DFT results

ordered In$_{1.5}$Al$_{0.5}$O$_{3}$ (space group R3) by r2SCAN => calculated minimum direct band gap 2.310 eV
α-tin (space group Fd$\bar{3}$m), biaxially strained by -0.5% in the (111) plane by LDA => unit-cell edge length a 6.463 angstrom, density ρ 5.841 g/cm³, average nearest-neighbour interatomic distance 2.797 angstrom, min. Sn–1NN distance 2.797 angstrom, longest Sn–X distance (X = first-shell neighbor) 2.803 angstrom, out-of-plane strain normal to (111) 0.386 % [measured: unstrained Sn (diamond, Fd-3m): a = 6.46 Å (gray tin); unstrained Sn (α, Fd-3m): density 5769 kg/m³ (293 K)]
MoGaAs (space group I4mm), biaxially strained by -0.8% in the (110) plane by PBE => density of states within about 0.2 eV of the Fermi energy 0.207 states/eV per atom, average v$_{F}$ 3.549 10⁵ m/s
CoTe$_{2}$ (cobalt ditelluride) (space group P$\bar{3}$m1) by LDA => total DOS at the Fermi energy 0.519 states/eV per atom, average v$_{F}$ 5.636 10⁵ m/s
ordered SnS$_{1.5}$Te$_{0.5}$ (space group P3m1) by PBE+D3(BJ) => volume per atom 24 Å³/atom
WSeTe, 2D slab by r2SCAN => calculated minimum direct band gap 1.615 eV
GeWO$_{5}$ (space group I4mm) by r2SCAN => calculated minimum direct band gap 2.638 eV
RbScCo$_{2}$F$_{10}$ (space group Pmma) by PBE+U => unit-cell edge length a 7.772 angstrom, lattice constant b 7.325 angstrom, c 6.648 angstrom
Y$_{2}$Co$_{2}$Hg (space group P4/mbm) by PBE => volume per atom 20 Å³/atom
Mn2SnTiO6 (space group R3) by rigid-ion Morse (force field) => elastic stiffness coefficient c$_{44}$ 52.09 GPa, Hill-averaged Poisson ratio 0.290, polycrystalline longitudinal sound velocity 6.601 km s⁻¹, aggregate shear-wave velocity V$_{S}$ 3.592 km s⁻¹, Debye temperature from elastic wave velocities 525.8 K
BaPbH$_{6}$ (space group R$\bar{3}$m), at a pressure of 16 GPa by PBEsol => unit-cell edge length a 6.522 angstrom, c 6.513 angstrom, density ρ 7.280 g/cm³, average nearest-neighbour interatomic distance 1.954 angstrom, min. Ba–1NN distance 2.350 angstrom, longest Ba–X distance (X = first-shell neighbor) 2.454 angstrom
HfSiO$_{4}$ (hafnium orthosilicate) (space group F$\bar{4}$3m), biaxially strained by -2.25% in the (001) plane by PET-MAD-S 1.6 (machine-learned potential) => volume per atom 23 Å³/atom [measured: unstrained HfSiO4 (I41/amd): volume 10.73 Å³/atom (diffraction)]
Th2AsPTe2 (space group P-4m2) by r2SCAN => calculated band-gap energy 0.0 eV
MgZn3O4 (space group P3m1), +1.5% biaxial strain in the (0001) plane by PBE+D4 => effective mass of electrons 0.20 mₑ
BiGe$_{2}$SbS$_{5}$, 2D slab by r2SCAN => unit-cell edge length a 3.903 angstrom, average nearest-neighbour interatomic distance 2.700 angstrom, geometric thickness (center to center of the outermost atoms) 12.80 angstrom, min. S–1NN distance 2.657 angstrom, longest S–X distance (X = first-shell neighbor) 2.978 angstrom
rhombohedral Sb (space group R-3m), +2.4% biaxial strain in the (0001) plane, other dimensions held by PBEsol => E$_{strained}$ − E$_{unstrained}$ 12.98 meV/atom, average in-plane normal stress (+ tensile, − compressive) 2.811 GPa
HfGeSi$_{2}$O$_{8}$ (space group C2) by PBEsol => effective mass of electrons 0.62 mₑ
Ge8SSe3Te4 (space group Pm), +0.8% uniaxial strain along [010] by rev-vdW-DF2 => longest S–X distance (X = first-shell neighbor) 2.568 angstrom, average transverse strain -0.286 %
NaSr$_{2}$SiCl (space group P4mm) by PBEsol => lowest ω$_{opt}$(Γ) (< 0 if imaginary) 14.61 1/cm
Ru2CoNiAl4 (space group Cmmm), -3% biaxial strain in the (001) plane, other dimensions held by PBEsol => density of states within about 0.2 eV of the Fermi energy 0.465 states/eV per atom, E$_{strained}$ − E$_{unstrained}$ 35.42 meV/atom, average in-plane normal stress (+ tensile, − compressive) -16.10 GPa
rhombohedral germanium monoselenide (space group R3m) by PBE => volume per atom 24 Å³/atom [measured: GeSe (Pnma): volume 22.57 Å³/atom (diffraction)]
Zn2SeTe (space group P3m1) by MACE-MPA-0 (machine-learned potential) => volume per atom 27 Å³/atom
BaLi$_{2}$ (space group P6/mmm) by r2SCAN => density of states within about 0.2 eV of the Fermi energy 0.674 states/eV per atom, average v$_{F}$ 4.783 10⁵ m/s
ordered HgS$_{0.5}$Se$_{0.5}$ (space group P3m1), biaxially strained by -1.5% in the (0001) plane by PET-OMat-S (machine-learned potential) => E$_{strained}$ − E$_{unstrained}$ 3.046 meV/atom, average in-plane normal stress (+ tensile, − compressive) -1.133 GPa